Simulation summary

Formula, Method, Bulk modulus [GPa], lab value
GaSb, PBE, 46, "bulk modulus = 56.2 GPa (300 K, from elastic constants)"